Computed values

compound & space group & system & measured & method & remark & result \\
\hline
WMn$_3$Al$_4$Si$_4$ & C2/m & - & - & r2SCAN meta-GGA & - & formation energy from the elements -0.25 eV/atom \\
B$_6$P & Cmcm & - & B6P (rhombohedral, alpha-boron related, R-3m): bulk modulus 192 GPa (powder, 300 K, synchrotron X-ray diffraction in diamond anvil cell) & r2SCAN meta-GGA & - & bulk modulus 207 GPa \\
Mn$_8$Rh$_7$Cu & Pm-3m & - & - & r2SCAN+rVV10 & - & atomic volume 13.7 Å3/atom \\
CaMn$_3$Ge & Cm & - & - & r2SCAN meta-GGA & - & formation energy from the elements -0.16 eV/atom \\
Cd6BeNiCr16S32 & Cm & (201) surface & - & r2SCAN meta-GGA & may be polar & γ$_{surf}$ 1.00 J/m² \\
Y2ZnGeO6 & Fddd & - & - & r2SCAN meta-GGA & - & net spin moment 0.00 μB per atom \\
HoVO$_4$ & P4/nbm & - & - & r2SCAN meta-GGA & - & formation energy from the elements -3.25 eV/atom \\
KY$_2$NiO$_4$ & C2/m & - & - & r2SCAN+U & - & ρ$_{calc}$ 4.49 g/cm^3 \\
SrO & P6$_2$22 & - & SrO (Fm-3m): band gap 5.8 eV & r2SCAN meta-GGA & - & calculated E$_{gap}$ 3.21 eV \\
K$_3$TiMn$_2$As$_3$S (010) surface & Cm & - & - & r2SCAN+rVV10 & - & γ$_{surf}$ 0.49 J/m² \\
NiIrCl5 & C2/m & - & - & r2SCAN+U+rVV10 & - & calculated E$_{gap}$ 1.83 eV \\
CrGe$_2$ & P6$_2$22 & no spin & - & r2SCAN meta-GGA & - & atomic volume 13.6 Å3/atom \\
Sc$_2$GaTiO$_5$ & Cm & - & - & r2SCAN+U & - & ρ$_{calc}$ 3.97 g/cm^3; energy relative to competing phases 50 meV atom⁻¹; DOS at E$_F$ 0.04 per eV per atom \\
ZnCr$_2$O$_2$(PO$_4$)$_2$ & P2$_1$/c & - & - & r2SCAN+U & - & bulk modulus 112 GPa \\
MgAuInSe$_2$ & P-3m1 & - & - & r2SCAN+rVV10 & - & net spin moment 0.00 μB per atom \\
Ge3SiTe5 & P21/c & - & - & r2SCAN+rVV10 & - & ρ$_{calc}$ 5.45 g/cm^3; energy relative to competing phases 7 meV atom⁻¹; cohesive energy E$_c$ 3.35 eV/atom; DOS at E$_F$ 0.03 per eV per atom \\
VMoO$_5$F & Pm & - & - & r2SCAN+rVV10 & - & atomic volume 12.0 Å3/atom \\
HfTaFe$_4$Sn$_2$ & P4/mmm & - & - & r2SCAN meta-GGA & - & atomic volume 15.1 Å3/atom \\
Fe$_4$Si$_5$O$_5$(PO$_4$)(P$_2$O$_7$)$_5$ & P1 & - & - & r2SCAN+U & - & atomic volume 12.4 Å3/atom \\
V$_2$SiO$_4$ (100) surface & Fd-3m & - & - & r2SCAN meta-GGA & - & VBM depth below vacuum 4.17 eV \\
Na$_2$MgSc$_2$Te$_5$ & C2/m & - & - & r2SCAN+rVV10 & the crystal is unstable & energy of decomposition releasing solid tellurium 1.89 eV per Te atom \\
Ag$_2$TiNbS$_4$ & P6$_3$/mmc & - & - & r2SCAN+rVV10 & - & atomic volume 18.9 Å3/atom \\
Ca4Ga5As & P-3m1 & - & - & r2SCAN meta-GGA & - & ρ$_{calc}$ 4.16 g/cm^3; energy relative to competing phases 55 meV atom⁻¹; cohesive energy E$_c$ 3.28 eV/atom; DOS at E$_F$ 0.31 per eV per atom \\
RhVS$_3$ & P2$_1$/m & - & - & r2SCAN+rVV10 & - & ρ$_{calc}$ 4.91 g/cm^3; cohesive energy E$_c$ 4.93 eV/atom \\